{"compound": "monoclinic CGeRb4S2Si2", "space_group": "Cm, no. 8", "system": "ε = +2.4% along [100], all other strain components zero", "method": "GLLB-SC", "conduction-band effective mass [m0]": 0.82}
{"compound": "tetragonal GeO4Si", "space_group": "P-421m, no. 113", "method": "DFT (LDA)", "mean atomic volume [Å³/atom]": 8.5}
{"compound": "SnSi3O8", "space_group": "Pmm2", "system": "-1% uniaxial strain along [001]", "method": "DFT-PBE", "conduction-band effective mass [m0]": 0.34}
{"compound": "PbSi5C6", "space_group": "P3m1", "method": "GFN1-xTB (tight binding)", "remark": "without LO-TO splitting", "top zone-centre optical mode [cm^-1]": 871}
{"compound": "Nb", "space_group": "Im-3m", "method": "DFT (LDA)", "average DOS within approximately ±0.2 eV of the Fermi level [states/eV per atom]": 1.543, "mean Fermi velocity ⟨vF⟩ [10⁵ m/s]": 5.524}
{"compound": "orthorhombic Ge2LuMgY", "space_group": "Cmmm, no. 65", "method": "DFT-r2SCAN", "average DOS within approximately ±0.2 eV of the Fermi level [states/eV per atom]": 0.231}
{"compound": "Fe2IrPd", "space_group": "P4/mmm", "method": "DFT-PBEsol", "remark": "not the ground state", "magnetic moment per atom [μB/atom]": 1.46}
{"compound": "L10 PtFe", "space_group": "P4/mmm", "system": "-1.5% biaxial strain in the (110) plane", "experiment": "unstrained PtFe (P4/mmm): volume = 13.80 Å³/atom (diffraction)", "method": "MEAM (force field)", "remark": "not the ground state", "mean atomic volume [Å³/atom]": 13.2}
{"compound": "c-elemental silicon", "experiment": "bulk modulus = 99.2 GPa", "method": "PW91", "bulk elastic modulus [GPa]": 89}
{"compound": "tetragonal O6PbSrTi2", "space_group": "P4/mmm, no. 123", "system": "in the PbCaTi2O6 lattice", "method": "mBJ", "direction-averaged hole mass mh (harmonic mean) [m0]": 0.579}
{"compound": "tetragonal O8STe3Y8", "space_group": "P4/mmm, no. 123", "system": "P = 8 GPa", "method": "DFT-PBEsol", "lattice parameter along the a axis [Å]": 3.770, "unit-cell parameter c [Å]": 23.50, "mass per unit volume [g cm⁻³]": 6.236, "average distance from each atom to its closest neighbor [Å]": 2.393, "min. S–1NN distance [Å]": 3.162, "distance from sulfur to the furthest atom in its first coordination sphere [Å]": 3.892}
{"compound": "Pt3NiGe2Si2", "space_group": "Pm", "system": "+2.4% uniaxial strain along [001]", "method": "vdW-DF-cx", "average DOS within approximately ±0.4 eV of the Fermi level [states/eV per atom]": 0.307}
{"compound": "bct elemental tin", "space_group": "I4/mmm, no. 139", "method": "GFN1-xTB (tight binding)", "elastic stiffness c11 [GPa]": 136.1, "elastic stiffness c12 [GPa]": 169.6, "elastic stiffness c13 [GPa]": 153.5, "elastic stiffness c33 [GPa]": 269.6, "elastic stiffness c44 [GPa]": 117.8}
{"compound": "Li2GeTeO6", "space_group": "R3", "system": "-1.5% biaxial strain in the (11-20) plane", "method": "GLLB-SC", "remark": "doubtful", "direction-averaged hole mass mh (harmonic mean) [m0]": 2.253}
{"compound": "CdPbSe2", "space_group": "P4/mmm", "method": "PET-OMat-S (machine-learned potential)", "elastic stiffness c44 [GPa]": 16.90}
{"compound": "tetragonal O10SbTaV2", "space_group": "P4, no. 75", "method": "DFT-PBEsol", "lattice parameter along the a axis [Å]": 6.734, "unit-cell parameter c [Å]": 3.915, "mass per unit volume [g cm⁻³]": 5.281, "average distance from each atom to its closest neighbor [Å]": 1.764, "min. O–1NN distance [Å]": 1.708, "distance from oxygen to the furthest atom in its first coordination sphere [Å]": 2.070}
{"compound": "monoclinic GeO4Sn", "space_group": "P2/c, no. 13", "system": "-1% biaxial strain parallel to (001)", "method": "DFT-PBE", "remark": "doubtful", "direction-averaged hole mass mh (harmonic mean) [m0]": 2.132}
{"compound": "monoclinic Ge4Ni3Ru", "space_group": "Pm, no. 6", "system": "+3.6% strain applied along the [001] axis", "method": "DFT (LDA)", "average DOS within approximately ±0.2 eV of the Fermi level [states/eV per atom]": 0.291}
{"compound": "monoclinic hafnium dioxide", "experiment": "band gap = 5.8 eV (monoclinic)", "method": "PBE0@PBE", "computed band gap [eV]": 6.59}
{"compound": "monoclinic HgMgTe10", "space_group": "C2/m, no. 12", "system": "P = 2 GPa", "method": "DFT-PBEsol", "average DOS within approximately ±0.4 eV of the Fermi level [states/eV per atom]": 0.362}
{"compound": "tetragonal BiO6RbRu2", "space_group": "P4/mmm, no. 123", "method": "DFT-r2SCAN", "average DOS within approximately ±0.2 eV of the Fermi level [states/eV per atom]": 0.416}
{"compound": "monoclinic SSeSr", "space_group": "Cc, no. 9", "method": "MACE-MPA-0 (machine-learned potential)", "shear modulus (VRH average) [GPa]": 14.03, "Hill-averaged Young's modulus [GPa]": 37.19}
{"compound": "trigonal C2SiTi", "space_group": "P3m1, no. 156", "system": "+1.5% biaxial strain parallel to (0001)", "method": "DFT-PBEsol", "lattice parameter along the a axis [Å]": 3.289, "unit-cell parameter c [Å]": 4.944, "mass per unit volume [g cm⁻³]": 3.583, "average distance from each atom to its closest neighbor [Å]": 1.919, "min. Si–1NN distance [Å]": 1.879, "distance from silicon to the furthest atom in its first coordination sphere [Å]": 1.951}
{"compound": "KCo4BiO7", "space_group": "Cmc21", "method": "DFT-r2SCAN", "maximum spin magnetic moment on a single atom [Bohr magnetons]": 2.620}